Simulation summary

| formula | symmetry | case | functional | remark | result | lab value |
|---|---|---|---|---|---|---|
| NaLiZnTe2 (11-20) surface | P3m1, No. 156 | 11.0 Å thick | HSE06 hybrid DFT | - | γ_surf 0.26 J/m^2 | - |
| HfFe6Zn6 | C2/m, No. 12 | - | r2SCAN meta-GGA | - | electronic DOS in a window of about ±0.4 eV centered on the Fermi energy 0.612 states/eV per atom; spin polarization near the Fermi level -34.85 %; largest local magnetic moment (spin contribution) 2.683 Bohr magnetons | - |
| BaScCuSe3 | P21/m, No. 11 | Br dopant on a Se site (next to 1 Cu and 2 Sc), 1/12 substitution | GGA-PBEsol | doubtful | net magnetic moment of the simulation cell (spin only) 0.093 Bohr magnetons; largest local magnetic moment (spin contribution) 0.018 Bohr magnetons | - |
| CuCd2GaTe2S2 | C2 | - | r2SCAN meta-GGA | - | electron effective mass m* 0.11 m_0 | - |
| ordered AlP0.75As0.25 | P3m1, No. 156 | - | GGA-PBEsol | - | polycrystalline transverse sound velocity 3.947 km/s; ΘD (elastic) 474.3 K | - |
| ZnCN2 | C2 | Ga substituting for C, 1 in 8 | GGA-PBEsol | doubtful: the cell isn't fully relaxed | net magnetic moment of the simulation cell (spin only) 1 Bohr magnetons; largest local magnetic moment (spin contribution) 0.445 Bohr magnetons | - |
| ordered Mg0.25Zn0.75O | Cmcm, No. 63 | - | HISS | - | computed largest spacing between adjacent energy levels near the Fermi level 4.092 eV; computed energy gap between occupied and unoccupied states 4.092 eV | Mg0.25Zn0.75O (alloy, P63mc): band gap 3.83 eV (film, optical absorption) |
| Rb2H2Te (010) surface | C2/c, No. 15 | 5.9 Å thick | GGA-PBEsol | - | γ_surf 0.18 J/m^2 | - |
| PoHgSe2 | C2/m, No. 12 | nanosheet, 1L | r2SCAN+D3(BJ) | - | ionization potential 5.69 eV | - |
| LaYInGa | P4mm | neutral In-on-La antisite, 32-atom cell | DFT-LDA | - | electronic DOS in a window of about ±0.4 eV centered on the Fermi energy 0.624 states/eV per atom | - |
| GdCu4In | F-43m, No. 216 | neutral In-site vacancy, 24-atom cell, μi = μi(pure element) | GGA-PBEsol | - | energy of formation 2.10 eV | - |
| Ta2Nb | - | thin film exposing the (10-10) face, around 12 Å thick, {211} surface in the parent cubic setting, substitutional Cr on the outermost Ta sites | r2SCAN meta-GGA | doubtful | work function Φ 4.03 eV | - |
| Cr2AgSe4 | I41/amd | Pd substituting for Ag, 1 in 4 | HSE06 hybrid DFT | - | net magnetic moment of the simulation cell (spin only) 21.34 Bohr magnetons; largest local magnetic moment (spin contribution) 3.123 Bohr magnetons | - |
| CrMnRuSb | F-43m, No. 216 | - | GGA-PBEsol | doubtful | compression modulus 186 GPa | - |
| TaPd (100) surface | P4/nmm, No. 129 | 4.9 Å thick | r2SCAN+SOC | - | computed band gap 0.00 eV | - |
| CdZn4Se4Te (11-20) surface | R3m, No. 160 | 4.1 Å thick | r2SCAN+SOC | doubtful: it includes the strain energy of another functional's geometry | γ_surf 0.24 J/m^2 | - |